Formula  Space group  System  measured  Functional  Result
NbSeSCl₂  P1̄, triclinic  -  -  r²SCAN+rVV10  calculated density 3.96 g/cm³; energy above the convex hull of competing phases 1 meV atom⁻¹; cohesive energy 4.26 eV per atom
Cu2InBSe4  I-4  -  -  strained cells' stresses (r²SCAN)  input longitudinal modulus for the AMSET calculation 118 GPa
half-Heusler HfPdSn  -  -  -  r2SCAN meta-GGA  G 65 GPa; modulus of elasticity 167 GPa
Hf₃CS₃  P2₁/m, monoclinic  -  -  r²SCAN+rVV10  cell volume per atom 17.4 Å³ per atom
Li₂Ga₇  R3m, rhombohedral  -  -  HSE06 hybrid DFT  calculated Eg 0.22 eV
C11b Zr₂Cu  -  -  formation enthalpy -33 kJ/mol, or -0.114 eV per atom (by calorimetry)  r2SCAN meta-GGA  E_f -0.13 eV per atom
Nd₃TaO₇  Cmcm, orthorhombic  -  Nd3TaO7 (C2221): volume 14.38 Å³/atom (298 K, diffraction)  r²SCAN+rVV10  cell volume per atom 14.2 Å³ per atom
SrPt₃O₆  Cmmm, orthorhombic  (0 2 1) slab  -  r2SCAN meta-GGA  surface energy 0.94 J/m2
PrRu₃B₂  P6/mmm, hexagonal  -  -  r2SCAN meta-GGA  calculated density 9.54 g/cm³; energy above the convex hull of competing phases 52 meV atom⁻¹; total DOS at the Fermi energy 0.61 per eV per atom
TiVSnC  P-3m1  -  -  r2SCAN meta-GGA  magnetic moment 0.00 μB per atom
In3Se2S2  C2/m  -  -  r2SCAN meta-GGA  cell volume per atom 24.0 Å³ per atom
Zr₃MoN₆  Cmc2₁, orthorhombic  (1 1 0) slab  -  r2SCAN meta-GGA  IP 5.42 eV
SrAs₂P  C2/m, monoclinic  -  -  r²SCAN+rVV10  G 26 GPa; modulus of elasticity 66 GPa
Ba2AgCoN2  Pmmm  -  -  Boltzmann equation in r²SCAN  average frequency-normalised phonon broadening at 300 K at the r2SCAN level 4.7 %
cubic AgIn₅S₈  -  -  -  r2SCAN meta-GGA  magnetic moment 0.00 μB per atom
PbSc₄Se₃  I4/mmm, tetragonal  -  -  Ziman's formula (on r²SCAN's electron-phonon coupling, with PBEsol's spin-orbit correction)  (1/ρ)(dρ/dT) of the phonon-limited resistivity at 300 K in r2SCAN with any SOC correction 0.356 % per K